Computed values

Compound & Symmetry & Case & Functional & Remark & Result & observed \\
\hline
Nb$_{14}$WRh & No. 65 & neutral antisite W on the Nb sublattice ($\mathrm{W_{Nb}}$) (site 4 of 6), supercell of 32 atoms & DFT-LDA & - & density of states within about 0.4 eV of the Fermi level 1.046 states/eV per atom & - \\
La$_{2}$InGa & No. 123 & Sn substitutional on Ga ($\mathrm{Sn_{Ga}}$), substitution level 1/8 & DFT-LDA & - & density of states within about 0.4 eV of the Fermi level 0.673 states/eV per atom & - \\
L12 Mn$_{3}$Ge & No. 221 & - & DFT (PBEsol) & - & density of states within about 0.4 eV of the Fermi level 1.186 states/eV per atom; spin polarisation near the Fermi level 48.61 %; largest spin moment on one atom 1.708 μB & ordered moment = 0.87 μB (powder, for Mn, saturation magnetisation per Mn) \\
Ba$_{5}$Au$_{2}$Ga & No. 140 & neutral missing Ga atom ($\mathrm{v_{Ga}}$), supercell of 32 atoms & HSEsol & - & density of states within about 0.4 eV of the Fermi level 0.866 states/eV per atom & - \\
Zr$_{6}$C$_{3}$O$_{2}$ & No. 12 & neutral missing Zr atom ($\mathrm{v_{Zr}}$) (site 2 of 2), supercell of 33 atoms & DFT (PBEsol) & - & density of states within about 0.4 eV of the Fermi level 0.292 states/eV per atom & - \\
Ta$_{2}$VNi$_{6}$Zn$_{3}$ & No. 65 & - & DFT (PBEsol) & - & density of states within about 0.4 eV of the Fermi level 0.617 states/eV per atom; shear modulus (Hill average) 76.91 GPa; Young's modulus (Hill average) 203.9 GPa; highest zone-centre vibration of the computed cell 270.1 cm⁻¹; energy of mixing from VNi2Zn and TaNi2Zn in the P4/mmm structure -6.142 meV/atom; Poisson's ratio (Hill average) 0.326 & - \\
Nb$_{11}$W & No. 71 & - & r2SCAN meta-GGA & - & density of states within about 0.4 eV of the Fermi level 1.273 states/eV per atom & - \\
CoNi$_{2}$AgAl$_{4}$ & No. 123 & - & r2SCAN meta-GGA & - & density of states within about 0.4 eV of the Fermi level 0.321 states/eV per atom; spin polarisation near the Fermi level -15.45 %; largest spin moment on one atom 1.093 μB & - \\
ScCo$_{2}$ & No. 227 & neutral missing Sc atom ($\mathrm{v_{Sc}}$), supercell of 24 atoms & AM05 & - & density of states within about 0.4 eV of the Fermi level 1.198 states/eV per atom; spin polarisation near the Fermi level -54.85 %; net spin moment of the cell 17.21 μB; largest spin moment on one atom 1.477 μB & - \\
Hf$_{3}$ZrS$_{7}$Te & No. 6 & - & DFT-LDA & - & density of states within about 0.4 eV of the Fermi level 0.144 states/eV per atom & - \\
La2Rh4AgSb3 & P-4m2 & - & r2SCAN meta-GGA & doubtful: the average over energy may be far from the value at the Fermi level itself, and can even change the other way & density of states within about 0.4 eV of the Fermi level 0.573 states/eV per atom & - \\
In$_{3}$Te$_{4}$ & No. 166 & - & vdW-DF3-opt1 & - & density of states within about 0.4 eV of the Fermi level 0.278 states/eV per atom & - \\